{"formula": "InGa2ScN4", "sg": "P3m1", "case": "+1% uniaxial strain along [0001]", "xc": "GW (G₀W₀@PBE)", "computed electronic band gap [eV]": 1.9}
{"formula": "zinc-blende InSb", "sg": "F-43m", "case": "+2% uniaxial strain along [110]", "xc": "PBE+D3", "computed electronic band gap [eV]": 0.0, "measured": "unstrained InSb (sphalerite, F-43m): band gap 0.18 eV (at Γ)"}
{"formula": "TiHf5N6", "sg": "P4/mmm", "case": "+1% uniaxial strain along [100]", "xc": "r²SCAN", "computed electronic band gap [eV]": 0.0}
{"formula": "Mo3HfN4", "sg": "P-3m1", "case": "-4.5% biaxial strain in the (0001) plane, other dimensions held", "xc": "optB88-vdW", "computed electronic band gap [eV]": 0.0}
{"formula": "Co7ZrSi8", "sg": "Pmmm", "xc": "LDA", "computed electronic band gap [eV]": 0.0}
{"formula": "wurtzite CdSe", "sg": "P63mc", "xc": "GW (G₀W₀@PBE)", "computed electronic band gap [eV]": 1.1, "measured": "band gap 1.7 eV (300 K)"}
{"formula": "Ga6TeS2Se3", "sg": "P321", "xc": "r²SCAN", "computed electronic band gap [eV]": 1.4}
{"formula": "Hg4RbAs3", "sg": "P4/mmm", "xc": "PBE+D3(BJ)", "computed electronic band gap [eV]": 0.0}
{"formula": "beta-Cu2HgI4", "sg": "I-42m", "case": "+2.4% uniaxial strain along [110], other dimensions held", "xc": "PBE", "computed electronic band gap [eV]": 0.6, "measured": "Cu2HgI4 (I-42m): band gap 1.96 eV (film, optical measurement)"}
{"formula": "In2SeS", "case": "two-dimensional (2D) nanosheet", "xc": "MS2", "computed electronic band gap [eV]": 2.1}
{"formula": "AlBN2", "sg": "P3m1", "case": "+4.5% biaxial strain in the (0001) plane, other dimensions held", "xc": "HSE06@PBE", "computed electronic band gap [eV]": 5.5}
{"formula": "A15 V3Ga", "sg": "Pm-3n", "xc": "LDA (VWN)", "computed electronic band gap [eV]": 0.0, "measured": "band gap 0 eV (a metal, no gap)"}
{"formula": "ZnPb5S5Se", "sg": "P2", "xc": "GLLB-SC", "computed electronic band gap [eV]": 1.6}
{"formula": "Fe4InLiO8", "sg": "F-43m", "xc": "PBE", "remark": "not the ground state", "computed electronic band gap [eV]": 0.0}
{"formula": "WCrP2I2", "sg": "P-6m2", "xc": "r²SCAN", "computed electronic band gap [eV]": 0.0}
{"formula": "NbTaSc2O8", "sg": "P2", "case": "+4.5% shear strain between [010] and [100]", "xc": "r²SCAN", "computed electronic band gap [eV]": 4.2}